DFT results

compound  symmetry  case  method  result  measured
B1 lithium hydride  -  -  r2SCAN  density 0.82 g/cm3; atomization energy per atom 2.42 eV per atom  density = 783 kg/m³, or 0.783 g/cm³ (298 K, 7Li isotope), cohesive energy = 2.423 eV per atom (standard enthalpy of atomisation at 298 K)
BaMo₃Te₃  P6₃/m  -  r²SCAN+rVV10  average volume per atom 26 Å³ per atom  -
V₂C (divanadium carbide)  Pbcn  dilute Tl impurity  r2SCAN  thallium heat of solution 5.08 eV; enthalpy of solution of Tl at saturation 5.08 eV; relaxation volume of the Tl solute 8.6 Å³  -
Zr2Co3Ge4  Cmce  (101) surface, no spin  r2SCAN  surface energy σ 1.5 J/m²  -
Y₃GaTe₂  Immm  -  r2SCAN  density 5.76 g/cm3; energy relative to the most stable decomposition products 19 meV atom⁻¹; atomization energy per atom 4.61 eV per atom; Fermi-level density of states 0.26 per eV per atom  -
Cu₂GaBSe₄  I-4  -  r²SCAN+rVV10  K0 85 GPa  -
NaLiTe  Pnma  -  r²SCAN+rVV10  net spin moment 0.0 μB per atom  -
Ca7Cu16MnS16  P-3m1  -  r2SCAN  shear modulus μ 38 GPa; Young's modulus 98 GPa  -
chalcopyrite CuGaSe2  I-42d  -  HSE06  average volume per atom 22 Å³ per atom  volume = 21.76 Å³/atom (293 K, diffraction)
Sc₅Sb₃  Pnma  -  a learned potential, on slabs that it relaxed and DFT didn't  Wulff-averaged surface energy from slabs optimized by a machine learning interatomic potential without DFT relaxation 1.258 J/m²; fractional contribution of the dominant facet family to the Wulff surface area, using MLFF-relaxed rather than DFT-relaxed slabs 22 %; Wulff shape flatness (MLIP-relaxed slabs, no DFT relaxation) 1.03; elongation of the Wulff construction from slabs optimized with a machine learning interatomic potential but not with DFT 1.02; Wulff shape sphericity (MLIP-relaxed slabs, no DFT relaxation) 0.97  -
Cd₂SnSiP₄  I-4  -  a calculation of effective masses (r²SCAN on HSE06's structure, without spin-orbit coupling)  magnitude of the exchange splitting of the valence band edge 0.00 eV  -
Y₂IrO₆(100)  P2₁/c  -  r2SCAN  surface energy σ 0.9 J/m²  -